## LaYAgZn [#99]
PET-MAD-S 1.6 (machine-learned potential) results
second-order elastic constant C44: 24.78 GPa
Poisson's ratio (Hill): 0.328
isotropic aggregate VP: 3.509 km/s
isotropic aggregate VS: 1.774 km/s
θD^el: 202.4 K

## SbSeBr (antimony selenobromide) [#156], in the unit cell of SbSeCl
rev-vdW-DF2 results
average distance from each atom to its closest neighbor: 2.855 Å
⟨dNN⟩ (Br site, 3-fold coordination): 3.007 Å

## BaCaSnBi [#47]
BEEF-vdW results
average DOS within approximately ±0.4 eV of the Fermi level: 0.550 states/eV per atom

## NaPbSeI [#160]
DFT (PBEsol) results
average electron effective mass: 0.44 m₀

## BeZn2SSe2 [Imm2]
HSE06 hybrid DFT results
theoretical electronic band gap: 3.17 eV

## alpha-quartz SiO2 [P3221], +6.75% shear strain between [1-100] and [0001]
DFT (PBEsol) results
remark: without LO-TO splitting
top zone-centre optical mode: 1160 cm-1
observed: unstrained SiO2 (P3221): highest zone-centre phonon 1157 cm⁻¹ (1.5 K, infrared reflectivity fit)

## TaW5Rh2 [#115]
DFT (PBEsol) results
bulk modulus: 299 GPa

## OsPt2 [#164]
DFT (PBEsol) results
(ρλ)_ab: 4.563 10⁻¹⁶ Ω m²
ρλ figure of merit for c-axis transport: 6.074 10⁻¹⁶ Ω m²